Si8Ge3C3Sn2 in Pm, no. 6, at a pressure of 3 GPa / GGA-PBEsol / density of states within about 0.4 eV of the Fermi level 0.148 states/eV per atom
In2Ga3As5 in Imm2, no. 44 / revTPSS (remark: doubtful: it includes the strain energy of another functional's geometry) / formation energy -0.24 eV per atom
BaSr3SeTe3 in Amm2, -2% biaxial strain in the (010) plane / LDA (remark: doubtful) / mean electron effective mass 0.31 electron masses
SrTaNO2 in Ima2, -4.5% biaxial strain in the (001) plane, other dimensions held / CAM-B3LYP / calculated smallest direct gap 4.773 eV [measured: unstrained SrTaNO2 (perovskite, I4/mcm): optical gap 2.1 eV (powder, from absorption onset wavelength, diffuse reflectance)]
Pd5Li2Sb in I4/mmm, no. 139 / PBEsol+DMFT / largest lasting moment of a d shell in the paramagnet 0.018 μB / largest instantaneous moment of a d shell 0.650 μB / mass enhancement of the quasiparticles 1.023
Ti2Co4NiIr in P4/mmm, no. 123, fixed Ti2Co4IrPt cell / LDA / net magnetic moment 0.15 μB per atom
Lu4SbSe3 in I4/mmm, no. 139 / HSE06 / bulk modulus 83 GPa
TcCuF6 in R-3, no. 148, -1.5% (0001) biaxial strain / r²SCAN / volume 11.9 Å³ per atom
MoO3 in P-421m, no. 113 / r²SCAN / calculated smallest direct gap 1.474 eV [measured: MoO3 (orthorhombic alpha-MoO3, Pnma): smallest direct gap 3.2 eV (nanostructure, diffuse reflectance spectroscopy)]
LaIr2Ga2 in I4/mmm, no. 139 / rev-vdW-DF2 / formation energy -0.66 eV per atom
AgGa2S3Cl in Cm, no. 8 / GGA-PBEsol / elastic Debye temperature 233.1 K
Sr8Sn3GeP8 in P1, no. 1 / GGA-PBEsol / formation energy -0.84 eV per atom